Within PBE+D3(BJ), a 2D sheet of SnSSe (Cm) (2 layers thick) (remark: doubtful) is found to have an electron affinity χ of 5.18 eV.
Within GGA-PBEsol, a neutral Te monovacancy in β-GeTe (supercell of 32 atoms) (remark: doubtful) is found to have a density of states within about 0.4 eV of the Fermi energy of 0.229 states/eV per atom.
Substitutional As on the Te site in a sheet of TiPtSe<sub>3</sub>Te (doped with 25% arsenic) was studied in GGA-PBE, where its density of states within about 0.4 eV of the Fermi energy equals 0.221 states/eV per atom.
Within PBEsol+U, Cu<sub>2</sub>WS<sub>2</sub>Se<sub>2</sub> (Cmm2) is found to have a conduction-band effective mass of 0.92 m_0.
Within GGA-PBE, the (001) surface plane of rocksalt RbF (d<sub>slab</sub> = 17.2 Å) is found to have a nearest-neighbor distance averaged over all atoms of 2.838 Å, a slab thickness between the outermost nuclei of 14.34 Å and a smallest interatomic separation of 2.812 Å.
Within AM05, the (110) surface plane of delta-TiH<sub>2</sub> (d<sub>slab</sub> = 4.6 Å) (remark: doubtful: it includes the strain energy of another functional's geometry) is found to have a specific surface energy of 1.84 J m⁻².
Within r2SCAN meta-GGA, the (010) surface plane of SnGeSb<sub>2</sub>Te<sub>5</sub> (Cm) (d<sub>slab</sub> = 9.2 Å) (remark: doubtful: it includes the strain energy of another functional's geometry) is found to have a specific surface energy of 0.22 J m⁻².
The (11-20) surface plane of Ga<sub>2</sub>Al<sub>3</sub>As<sub>4</sub>Sb (R3m) (d<sub>slab</sub> = 6.1 Å) was studied in GGA-PBEsol (remark: doubtful: the gap is so narrow that the bands may be crossed or inverted), where its theoretical energy band gap equals 0.14 eV.
Al<sub>4</sub>AsP<sub>2</sub>Sb (Amm2) was studied in GGA-PBEsol, where its ΔH<sub>f</sub> equals -0.38 eV/atom.
Substitutional Cd on the In site (site 2 of 3) in ScIn<sub>3</sub>O<sub>6</sub> (R3) (doped with 16.7% cadmium) was studied in mBJ, where its net spin magnetisation per cell equals 1 μ_B and its maximum local spin moment equals 0.232 μ_B.
Within PBE0@PBE, neutral interstitial O in GeSiO<sub>4</sub> (Cmmm) (24-atom simulation cell, +2% equibiaxial strain parallel to (001), a {001} plane of the underlying tetragonal lattice) is found to have a theoretical widest band gap in the vicinity of the Fermi level of 5.511 eV and a theoretical energy of the lowest unoccupied state relative to the highest occupied state of 5.511 eV.
Within GGA-PBEsol, a neutral Si-on-C antisite (site 2 of 3) in 6H-SiC (P63mc) (48-atom cell, C-rich) is found to have a defect formation enthalpy ΔH<sub>f</sub> of 5.17 eV.
The (100) surface plane of Co<sub>2</sub>Cu (I4/mmm) (d<sub>slab</sub> = 5.1 Å) was studied in GGA-PBE, where its WF equals 4.37 eV.
GeAsSe (Pnna) was studied in PBE+D3(BJ), where its unit-cell edge length a equals 5.111 Å, its b equals 10.20 Å, its c lattice constant equals 11.51 Å, its theoretical density equals 5.016 g/cm^3, its nearest-neighbor distance averaged over all atoms equals 2.413 Å and its mean interlayer spacing ⟨d⟩ equals 5.757 Å. When it is measured, a = 5.062, b = 10.117, c = 11.687 Å (diffraction, on the paper's own axes) and the density is 5.03 g/cm³ (X-ray density, X-ray diffraction).
The (10-10) surface plane of hexagonal Laves phase ZrAl<sub>2</sub> (d<sub>slab</sub> = 4.6 Å) was studied in r2SCAN meta-GGA, where its specific surface energy equals 1.77 J m⁻².
Within GGA-PBEsol, S substituting for Se (site 1 of 2) in Cd3Se2Te (P21) (1 in 8) is found to have a substitutional energy of -0.05 eV.